DFT results

* C15 YFe2 [#227]: DFT-PBE a 7.268 angstrom; vs measured: a = 7.36 Å
* LiYF4 [I41/a]: HSE06+D3 (remark: the highest of several in any direction) ω_LO(q → 0) 598 cm-1
* ErPdBi [F-43m]: vdW-DF3-opt2 elastic stiffness c33 137 GPa, elastic stiffness c44 41.5 GPa, elastic stiffness c66 41.5 GPa
* nantokite (cuprous chloride): revTPSS average volume per atom 19.4 Å³ per atom; vs measured: volume 19.90 Å³/atom (diffraction)
* chalcopyrite zinc tin arsenide: DFT-r2SCAN longitudinal sound speed 4.48 km s⁻¹, transverse sound velocity 2.55 km s⁻¹, Debye characteristic temperature 285 K; vs measured: transverse speed of sound 2.49 km/s, Debye temperature 271 K (chalcopyrite, calorimetric, 0 K value, low-temperature specific heat)
* beta-gallium(II) sulfide: vdW-DF3-opt2 effective isotropic shear modulus μ 22.3 GPa, isotropic Young's modulus 55.3 GPa, isotropic Poisson's ratio 0.239, elastic stiffness c11 111 GPa, elastic stiffness c12 28.8 GPa, elastic stiffness c13 10.7 GPa; vs measured: C11 155 GPa (β, neutron scattering), C12 33.4 GPa (Brillouin scattering by Polian et al.), C13 15 GPa (β, single crystal, Brillouin scattering)
* Ba4Ge3S9Cl2 [#173], on the r2SCAN+rVV10 structure: LC-ωPBE theoretical smallest direct gap 8.94 eV; vs measured: band gap 2.91 eV (hexagonal)
* L12 PdAu3 [Pm-3m]: LAK a 4.190 angstrom